DFT results

Experimentally, BeI2 (Ibam) has a volume of 34.29 Å³/atom (diffraction). At the MACE-MPA-0+D3(BJ) (machine-learned potential) level, α-BeI2 [#72] shows a volume of 32.1 Å³ per atom.

According to GGA-PBE, AlGa [#166] (strained +3% in shear between [1-100] and [0001]) (remark: doubtful) has a shortest distance from Al to its first shell of neighbours of 2.909 Å.

As measured, unstrained PbSe (halite, Fm-3m) has a band gap of 0.27 eV. At the PW91 level, rock salt PbSe (-1% (111) biaxial strain) (remark: doubtful: so small a gap may close between the k-points) shows a calculated band gap of 0.10 eV.

At the GGA-PBE level, Br3Cl3Cs2Pb2 [#115] shows a density of 4.202 g/cm³, a mean distance to the nearest neighbour of 3.152 Å, a lattice constant a of 5.879 Å, a lattice constant c of 11.74 Å and a mean distance from the Pb site to its 6 nearest neighbours of 2.938 Å.

At the GGA-PBE level, Mg2NiH4 [Cmmm] (remark: doubtful: it includes the strain energy of another functional's geometry) shows a formation energy of -0.14 eV per atom.

According to GGA-PBEsol, GeSi3Ti3Zr [#6] (+1.6% (001) biaxial strain) has a lattice constant a of 5.163 Å, a lattice constant b of 3.744 Å, a lattice constant c of 6.546 Å, a density of 5.140 g/cm³, a mean distance to the nearest neighbour of 2.544 Å and a shortest distance from Zr to its first shell of neighbours of 2.648 Å.

According to GGA-PBEsol, H6InO6Y [#174] has a formation energy of -1.62 eV per atom.

At the r²SCAN level, AlGa3Sb4 [#156] shows a volume of 29.0 Å³ per atom.